Computed values

Ta4GeSn3 in Cmmm, No. 65 was studied in PBEsol, where its atomic volume equals 19 A^3/atom. Within r2SCAN, the Ba-Pt-Al-Sn compound BaPtAlSn2 in Imm2, No. 44 is found to have an atomic volume of 25 A^3/atom. Within r2SCAN, the Ti-Mo-Rh compound Ti3MoRh2 in P4/mmm, No. 123 is found to have a basal-plane ρe-ph at 300 K of 24.75 uOhm cm, a phonon-limited resistivity along the c axis at 300 K of 44.25 uOhm cm, an electron-phonon mass enhancement parameter λ of 0.416 and an average distance an electron travels between collisions at 300 K of 5.892 nm. the Hf-Ir compound Hf7Ir in I4/mmm, No. 139 was studied in HSE06, where its computed energy band gap equals 0.0 eV. Cu2InScO4 (copper indium scandium oxide) in P2/m, No. 10 was studied in HSE06, where its computed direct band gap equals 2.865 eV. Within PET-OMat-S (machine-learned potential), C15 NbCr2 (-1.6% uniaxial deformation along [001]) is found to have a min. optical phonon freq. at Γ (imag. as negative) of 188.1 cm^-1. Within PBEsol, HgPbSe2 (mercury lead selenide) in Pmc21, No. 26 is found to have a computed direct band gap of 1.137 eV. Within optB88-vdW, CsYMgSe3 in Cmcm (remark: doubtful) is found to have an electron effective mass m* of 0.82 m0. Ga3Al2P3Sb2 in Imm2, No. 44 was studied in r2SCAN, where its E_f equals -0.4 eV atom⁻¹. MgCN2 in P63/mmc, No. 194 was studied in r2SCAN, where its atomic volume equals 11 A^3/atom. Within HSE06, Cu2SnTe3 (copper tin telluride) in Imm2, No. 44 (at a pressure of 1.5 GPa) (remark: doubtful) is found to have a computed energy band gap of 0.3 eV. Sc2InTe2S2 in C2/m, No. 12 was studied in TM, where its DOS near EF (about ±0.4 eV) equals 0.346 states/eV per atom. Within EV93, Li2BaGeSe2S2 in Fmm2 is found to have a harmonic average of the effective mass of holes over crystal directions of 1.007 m0. Within HSE06, the W-Ga compound W2Ga in I4/mcm, No. 140 is found to have an atomic volume of 15 A^3/atom. the Ta-V-W compound Ta3VW4 in Cmmm, No. 65 was studied in OFR2 (remark: doubtful: it includes the strain energy of another functional's geometry), where its E_f equals -0.1 eV atom⁻¹. SiS2 in Pna21, No. 33 was studied in r2SCAN+D4, where its atomic volume equals 21 A^3/atom. Experimentally, SiS2 (I-42d) has a volume of 21.34 Å³/atom (diffraction).